ordered Ta₀.₃₇₅Nb₀.₆₂₅N in Pm was studied in PET-OMAD-S (machine-learned potential), where its incompressibility equals 302 GPa.
ZrTiSe2Te2 in P2/m was studied in DFT (PBEsol), where its N(E) within ~0.2 eV of E_F equals 0.308 states/eV per atom.
Within DFT (PBE), WNb in Pm3̄m is found to have a C44 of 65.51 GPa, a ν (Hill average) of 0.349, a longitudinal sound velocity v_l (polycrystalline) of 5.006 km s⁻¹, a polycrystalline transverse sound velocity of 2.408 km s⁻¹ and a Debye temperature derived from elastic moduli of 313.5 K.
Within rSCAN, MgCdTi4O8 in F-43m (remark: doubtful: it includes the strain energy of another functional's geometry) is found to have a formation energy from the elements of -2.89 eV/atom.
WTi3O8 in Cm was studied in r2SCAN meta-GGA, where its formation energy from the elements equals -2.96 eV/atom.
Within DFT (PBEsol), NaHP2O6 in R32 is found to have a V/N of 7.3 Å³ per atom.
A 2D sheet of GaTe (uniaxial strain ε_yy = +2%, y in-plane and ⊥ shortest lattice vector) was studied in HSE06@PBE, where its calculated energy band gap equals 2.21 eV.
Within DFT (PBEsol), PbCdCu₂ in Fm3̄m (remark: without LO-TO splitting) is found to have a top zone-centre optical mode of 116 1/cm.
InScYN₃ in I4mm was studied in GW (G0W0@PBE), where its calculated energy band gap equals 1.44 eV.
Within DFT (PBE), CoCdC₂S₆ in R3̄ is found to have a V/N of 17.4 Å³ per atom.
Ag₃Na₃Tl₂Se₄ in Cm (cell parameters taken from K₂Na₃Ag₃Se₄) was studied in DFT (PBE) (remark: doubtful), where its direction-averaged hole mass m_h (harmonic mean) equals 1.141 m_e.
Within PET-OMat-S (machine-learned potential), tetragonal Ni₂BaAs₂ in I4/mmm is found to have a V/N of 20.3 Å³ per atom.
Experiment gives TiSrO3 (Pm-3m) a volume of 11.91 Å³/atom (diffraction). cubic TiSrO₃ in Pm3̄m was studied in PBE+SOC, where its V/N equals 12.2 Å³ per atom.
dhcp Cu was studied in DFT (PBE) (remark: doubtful), where its N(E) within ~0.2 eV of E_F equals 0.311 states/eV per atom.
CuCo in R3̄m (+1.5% strain along the [112̄0] axis, no transverse cell relaxation) was studied in DFT-LDA, where its N(E) within ~0.2 eV of E_F equals 1.079 states/eV per atom, its mean carrier speed at the Fermi energy equals 3.226 10⁵ m/s, its spin polarization around the Fermi energy equals -66.10 % and its max. atomic spin moment m_s equals 1.559 μ_B.
As measured, Cd0.75Hg0.25Te (alloy, F-43m) has an optical gap of 1.03 eV (film, electrodeposited, annealed at 300 C, optical absorption). ordered Cd₀.₇₅Hg₀.₂₅Te in P3m1 (+0.5% (0001) biaxial strain) was studied in DFT (PBEsol) (remark: doubtful: the gap is so narrow that the bands may be crossed or inverted), where its calculated energy band gap equals 0.09 eV.
Al₂RhLi in Fm3̄m (under biaxial strain of +2% in the (001) plane, other dimensions fixed) was studied in PET-OMat-S (machine-learned potential), where its lowest q = 0 optical phonon frequency ν_opt (minus sign if imaginary) equals 177.2 1/cm.
NbHf₃O₈ in Cmmm was studied in MACE-MPA-0 (machine-learned potential) (remark: without LO-TO splitting), where its top zone-centre optical mode equals 656 1/cm.
In the lab, unstrained SnSe2 (CdI2 type (C6), P-3m1) shows a smallest direct gap of 1.62 eV (direct transition, optical absorption). 1T-SnSe2 in P-3m1 (-1.5% biaxial strain in the (0001) plane) was studied in PBE+D3(BJ), where its calculated E_g^dir equals 1.116 eV.
Within DFT (PBEsol), ordered Sn₀.₁₂₅Ge₀.₈₇₅ in Amm2 ([100] axis strained uniaxially by +2%) is found to have a longest center-to-vertex distance in the Sn coordination polyhedron of 2.600 Å and a mean transverse strain ε_trans of -0.463 %.
Within MACE-MPA-0 (machine-learned potential), Pb₂SbNbO₆ in Amm2 is found to have a lowest q = 0 optical phonon frequency ν_opt (minus sign if imaginary) of -43.67 1/cm.
Within DFT (PBEsol), MoTiN in I4₁md is found to have a N(E) within ~0.2 eV of E_F of 0.868 states/eV per atom.
Within r2SCAN meta-GGA, CdPb₃Te₄ in Imma is found to have a V/N of 33.4 Å³ per atom.
TiS in P6̄m2 was studied in DFT (PBEsol), where its lowest q = 0 optical phonon frequency ν_opt (minus sign if imaginary) equals 345.7 1/cm.